DFT results

Cu2AlBSe4 (I-4, no. 82), +1.5% [001] uniaxial strain | vdW-DF3-opt1 | calculated smallest direct gap 1.289 eV
KLaS2 (R-3m, no. 166), +1.5% [1-100] uniaxial strain | DD-RSH-CAM+SOC | calculated smallest direct gap 4.505 eV
ordered In0.5Ga0.5Se (P3m1, no. 156), under +3% shear between [11-20] and [0001] | HSE06+D3 | calculated smallest direct gap 1.344 eV | energy relative to the unstrained cell 0.426 meV/atom | shear stress 0.159 GPa
LiAlI4 (I-4, no. 82) | r²SCAN | calculated smallest direct gap 4.295 eV
Rb3AuBr2 (I4/mmm), on the lattice of Rb3AuI2 | HSE | calculated smallest direct gap 3.494 eV
Zn3MoO6 (R3, no. 146), (0001) plane strained biaxially by +2%, remaining dimensions unchanged | RS-DDH | calculated smallest direct gap 3.673 eV
ordered Mg0.25Cd0.75Te (P3m1, no. 156), -1% [1-100] uniaxial strain | RS-DDH | calculated smallest direct gap 1.887 eV
ordered Mg0.5Zn0.5O (P-3m1, no. 164), +0.5% [0001] uniaxial strain | r2SCAN+D3(BJ) | calculated smallest direct gap 2.566 eV; vs observed: Mg0.5Zn0.5O (alloy, P63mc): band gap = 4.5 eV (film)
InGaAl4P6 (P3m1), -1% biaxial strain in the (0001) plane | MS0 | calculated smallest direct gap 2.046 eV
ordered Sn0.25Si0.75 (P-3m1, no. 164), at 1.5 GPa | SCAN0 (remark: doubtful) | calculated smallest direct gap 1.484 eV
B4N3P (Cm), -0.5% biaxial strain in the (001) plane | vdW-DF-C09 | calculated smallest direct gap 0.978 eV
ZnAlBO4 (I-4, no. 82), at 12 GPa | r²SCAN | calculated smallest direct gap 5.466 eV